Simulation summary

| formula | space group | system | expt. | functional | remark | result |
|---|---|---|---|---|---|---|
| Tl5MnBr8 | C2 | - | - | r²SCAN+U+rVV10 | - | effective electron mass in the b direction 2.8 m0; effective mass of electrons at an angle of 3° to the crystallographic a axis 3.9 m0; m_e* (3° from c*) 45 m0 |
| ZrFeAl2 | P21/m | - | - | r2SCAN | - | N_4d(E_F) of Zr in states/(eV·Zr atom) 0.42; N_3d(E_F) of Fe in states/(eV·Fe atom) 0.61; N_3p(E_F) of Al in states/(eV·Al atom) 0.10 |
| Lu3Tl5 | Cmcm | - | - | r2SCAN | - | shortest Lu–Tl distance 3.05 Å |
| Ta3RuN | Cmcm | - | - | r2SCAN | - | absorptive part of the interband relative permittivity at 0.5 eV 90; absorptive part of the interband relative permittivity at 0.75 eV 46; absorptive part of the interband relative permittivity at 1 eV 34; absorptive part of the interband relative permittivity at 1.25 eV 33; absorptive part of the interband relative permittivity at 1.5 eV 33; absorptive part of the interband relative permittivity at 2 eV 26 |
| RbNaCa2Nb4O13 | P4/mmm | - | - | r²SCAN shifted to the HSE06 gap | - | refractive index n (λ → ∞) 2.05; electronic part of the relative permittivity (ε_el) 4.21; refractive index at 589 nm 2.11; zero-frequency electronic birefringence Δn(0) 0.044; refractive-index anisotropy at 589 nm 0.040; Abbe's number 23 |
| Y2CoAlO6 | P21/c | - | - | r²SCAN+U shifted to the HSE06 gap | - | energy at which direct absorption first reaches 1 per micrometre 4.40 eV; calculated energy difference ΔE (absorption onset minus band gap) 0.17 eV; energy at which direct absorption first reaches 10 per micrometre 4.69 eV; direct contribution to the absorption coefficient at 589 nm 0.00 per μm; photovoltaic efficiency limit of a 0.5 μm film from direct optical transitions 0.0 % |
| Li4CuNpO6 | C2 | - | - | r2SCAN | - | energy above the convex hull 50 meV per atom; cohesive energy 4.90 eV atom⁻¹; D_calc 6.05 g cm⁻³; formation energy E_f calculated with spin–orbit coupling (SOC) -2.291 eV atom⁻¹ |
| C32H26O2 | P-1 | - | - | r²SCAN+rVV10 | - | energy above the convex hull 188 meV per atom; cohesive energy 5.26 eV atom⁻¹; D_calc 1.32 g cm⁻³ |
| Y2Ag3BiSe6 | C2/m | - | - | r2SCAN | - | elastic constant C46 9.1 GPa |
| Ag7Au3 | C2/m | - | - | r2SCAN | metallic, and in good metals electrons carry most of the heat | ratio of bulk to shear moduli (K/G) 3.82; longitudinal wave speed c_L 3.51 km/s; transverse sound velocity 1.55 km/s; average speed of sound 1.74 km/s; θ_D 201 K; amorphous limit of the lattice thermal conductivity 0.55 W/mK |
| TlAcSn2Cl8 | P-1 | 119Sn Mössbauer parameters | - | r²SCAN+rVV10 | - | isomeric shift of Sn referred to CaSnO3 or SnO2 3.65 mm/s; ΔE_Q(Sn) 1.34 mm/s; principal EFG component V_zz at the Sn site -16.1 ×10²¹ V/m²; EFG asymmetry parameter η at the Sn site 0.07 |
| LiTlZnTe2 | C2/m | - | - | r²SCAN+rVV10 | - | shortest Zn–Te distance 2.65 Å; shortest Li–Te distance 2.72 Å; shortest Tl–Te distance 3.41 Å |
| Ba2Ir4In13 | Cmc21 | - | - | r2SCAN | - | Drude plasma energy ħΩ_p 2.62 eV; root-mean-square Fermi velocity 4.67 ×10⁵ m/s; ρλ 35.8 ×10⁻¹⁶ Ω m²; lowest free-carrier plasma energy 1.38 eV; plasma frequency along the direction where it is highest 4.03 eV; ρλ along the most favorable axis 16.2 ×10⁻¹⁶ Ω m² |
| C6H4Au2Cl6N2S2 | C2/c | - | volume 18.07 Å³/atom (100 K, diffraction) | r²SCAN+rVV10 | - | average volume per atom 17.8 Å³/atom |
| Mg3Zn4 | P63/m | - | - | r2SCAN | - | average Bader volume of Mg 6.8 Å3; average Bader volume of Zn 24.5 Å3 |
| L12 AgAu3 | Pm-3m | - | - | r2SCAN | - | principal EFG component V_zz at the Ag site 0.00 ×10²¹ V/m² |